Computed values

## TiFeTe<sub>4</sub> (space group P2/m, monoclinic)
HSE03 results
magnetic moment: 0.00 μB per atom

## Zr<sub>2</sub>Al (space group I4/mcm, tetragonal)
PBE results
atomic volume: 21.0 Å^3/atom

## In<sub>2</sub>GeSiO<sub>7</sub> (space group Cm, monoclinic)
SevenNet-0 (machine-learned potential) results
formation energy from the elements: -1.97 eV/atom

## Mg<sub>3</sub>Hg (space group Pm-3m, cubic)
PBEsol results
atomic volume: 20.7 Å^3/atom
experiment: Mg3Hg (R32): volume = 21.68 Å³/atom (diffraction)

## AuCuSb (space group P4/nmm, tetragonal)
PET-OMat-S (machine-learned potential) results
atomic volume: 19.1 Å^3/atom

## Li<sub>4</sub>CuFeO<sub>4</sub> (space group P2/m, monoclinic)
MACE-MPA-0 (machine-learned potential) results
atomic volume: 10.0 Å^3/atom

## TaWO<sub>5</sub> (space group Amm2, orthorhombic)
PBEsol results
atomic volume: 13.5 Å^3/atom

## VPd3 (space group Pm-3m)
rSCAN results
remark: not the ground state
atomic volume: 14.6 Å^3/atom
experiment: VPd3 (I4/mmm): volume = 14.34 Å³/atom (diffraction)

## Ga2TeSe (space group P63mc), +1.5% biaxial strain in the (0001) plane
PBE+D3(BJ) results
lattice strain Δd/d<sub>0</sub> of the (0001) planes: -0.967 %

## La<sub>2</sub>MnFeO<sub>6</sub> (space group R-3, rhombohedral), uniaxial [0001] strain of +2%
LDA results
remark: not the ground state
mean density of states in a window of roughly ±0.2 eV centred on E<sub>F</sub>: 0.281 states/eV per atom
spin polarization near the Fermi level: -100 %
largest single-site spin moment (m<sub>max</sub>): 3.784 μ_B

## GaCo<sub>6</sub>InN<sub>2</sub> (space group P4/mmm, tetragonal)
PBE results
mean density of states in a window of roughly ±0.2 eV centred on E<sub>F</sub>: 0.708 states/eV per atom
spin polarization near the Fermi level: -21.91 %
largest single-site spin moment (m<sub>max</sub>): 0.785 μ_B

## ZrNi6Si6 (space group P6/mmm), -0.75% uniaxial strain along [0001]
r2SCAN results
mean density of states in a window of roughly ±0.4 eV centred on E<sub>F</sub>: 0.522 states/eV per atom
elastic strain energy: 0.870 meV per atom
uniaxial stress (tension positive): -3.235 GPa

## cubic Gd<sub>2</sub>O<sub>3</sub>
r2SCAN results
atomic volume: 15.8 Å^3/atom
experiment: volume = 15.70 Å³/atom (diffraction)

## Dy2Fe15Co2C (space group C2/m)
PBE results
lattice parameter a: 9.598 Å
cell parameter along the b axis: 8.527 Å
unit-cell parameter c: 6.379 Å
lattice angle β of the conventional cell: 99.30 deg

## TaZrSe<sub>2</sub> (space group P-6m2, hexagonal)
SevenNet-0 (machine-learned potential) results
atomic volume: 22.7 Å^3/atom

## HfNb2N3 (space group I4/mmm)
PBE results
mean density of states in a window of roughly ±0.2 eV centred on E<sub>F</sub>: 0.409 states/eV per atom
intraband plasma frequency ω<sub>p</sub> (isotropic average): 7.556 eV
free-carrier plasma energy in the ab plane: 9.111 eV
Drude ħω_p (c-axis component): 2.297 eV
direction-averaged resistivity scaling figure of merit (ρ<sub>0λ</sub>): 7.371 10⁻¹⁶ Ω m²
basal-plane ρλ: 5.257 10⁻¹⁶ Ω m²